| Crystal | Symmetry | System | Method | Remark | Result | measured |
|---|---|---|---|---|---|---|
| SnGe14Si | P3m1 | neutral Si antisite on the Sn site (Si(Sn)), cell size N_atoms = 64 | HISS | - | calculated largest Eg near the Fermi energy 0.602 eV; calculated HOMO-LUMO gap 0.602 eV | - |
| Y3VO7 | C2221 | neutral vacant O site (Va(O)) (site 1 of 5), cell size N_atoms = 44 | DFT-HSE06 | - | average nearest-neighbor outward relaxation at the defect site 0.144 angstrom; maximum displacement of a host atom from its unrelaxed position 0.444 angstrom | - |
| TaV5W4 | P4/mmm | (110) surface, 8.7 Å film | r2SCAN+SOC | - | workfunction 4.8 eV | - |
| Cs2NaMnH6 | P-3m1 | neutral vacant Na site (Va(Na)), relative to the pure elements, supercell of 60 atoms | r2SCAN+rVV10 | - | formation energy 1.0 eV | - |
| ZrSn4S2Se8 | P3m1 | - | r2SCAN+D3(BJ) | - | a 3.790 angstrom; c-axis lattice parameter 30.82 angstrom | - |
| AgInSe2(010) surface | Pna21 | film thickness 8.5 Å | PBEsol+D3 | doubtful: it includes the strain energy of another functional's geometry | surface energy per unit area 0.5 J/m² | - |
| PdCu4In | F-43m | Ga substituting for In, 1 in 4 | DFT-r2SCAN | - | electronic DOS in a window of about ±0.4 eV centered on the Fermi energy 0.350 states/eV per atom | - |
| Ga3Al2As2Sb3(100) surface | I-4m2 | film thickness 8.4 Å | DFT-HSE06 | doubtful: the cells may differ in a second way, such as a distortion that only some of them made, so their differences needn't come from the stated change | calculated Eg (direct) 1.286 eV | - |
| HfWNbC3 | P3m1 | N on the C site (N(C)) (next to 3 Hf and 3 W), 3.7% N-doped | MS0 | - | electronic DOS in a window of about ±0.4 eV centered on the Fermi energy 0.327 states/eV per atom | - |
| YPdTl | P31m | neutral Y-on-Pd antisite (next to 3 Tl and 6 Y), 27-atom cell | HSEsol | - | electronic DOS in a window of about ±0.4 eV centered on the Fermi energy 0.474 states/eV per atom | - |
| Ba2YS3 | - | film, in (010) orientation,, ~13 Å thick, indexed on the ordered crystal's axes, outermost S replaced by O | DFT-HSE06 | - | workfunction 2.5 eV | - |
| Al2TaNbO8 | C2 | neutral vacant Al site (Va(Al)) (site 1 of 2), cell size N_atoms = 24 | DFT-r2SCAN | - | calculated largest Eg near the Fermi energy 2.055 eV; calculated HOMO-LUMO gap 0.000 eV | - |
| HfTi3C2As2 | P3m1 | - | DFT-PBEsol | - | electronic DOS in a window of about ±0.4 eV centered on the Fermi energy 0.537 states/eV per atom | - |
| CuSnBiTe3(010) surface | P21/m | film thickness 8.5 Å | DFT-PBEsol | - | ionisation energy 4.7 eV | - |
| Bf-TiB | - | - | DFT (LDA) | doubtful: it includes the strain energy of another functional's geometry | heat of formation -0.9 eV/atom | TiB (Pnma): formation enthalpy = -160 kJ/mol (298 K) |
| Nb3Cu | P4/nmm | neutral vacant Cu site (Va(Cu)), 32-atom cell, Cu-rich growth conditions | DFT-PBEsol | - | formation energy 1.6 eV | - |
| ε-InSe | - | Re at the Se position (site 1 of 2), 1 in 16 | HSE12 | - | calculated largest Eg near the Fermi energy 0.873 eV; calculated HOMO-LUMO gap 0.873 eV; total spin magnetic moment of the cell 3 μB; maximum site-projected spin moment 2.631 μB | undoped InSe (P-6m2): band gap = 1.31 eV (4 K, near-band-edge photoluminescence peak) |
| InAl3P3Sb | R3m | - | DFT-HSE06 | - | calculated Eg (direct) 1.330 eV | - |
| orthorhombic TiPd martensite | - | Co on the Pd site (Co(Pd)), 6.25% Co-doped | DFT-r2SCAN | - | electronic DOS in a window of about ±0.4 eV centered on the Fermi energy 1.061 states/eV per atom | - |
| Li2TeI6 | - | 2D slab | DFT-PBEsol | - | E_vac − E_CBM 4.2 eV | - |
| RuO3 | P6322 | S substituting for O, 1 in 18 | r2SCAN+rVV10 | - | electronic DOS in a window of about ±0.4 eV centered on the Fermi energy 0.484 states/eV per atom | - |
| PtCu6(10-11) surface | R-3m | film thickness 6.9 Å | r2SCAN+D3(BJ) | - | workfunction 4.4 eV | - |
| Zr4RuPd | P4/mmm | neutral Pd antisite on the Ru site (Pd(Ru)), cell size N_atoms = 24 | DFT-r2SCAN | - | electronic DOS in a window of about ±0.4 eV centered on the Fermi energy 0.743 states/eV per atom | - |
| Ni3CuAl2 | P4/mmm | - | DFT-r2SCAN | - | electronic DOS in a window of about ±0.4 eV centered on the Fermi energy 0.467 states/eV per atom; G_VRH 52.16 GPa; VRH Young's modulus 142.8 GPa; elastic stiffness constant C11 191.0 GPa; elastic stiffness constant C12 178.4 GPa; elastic stiffness constant C13 173.7 GPa | - |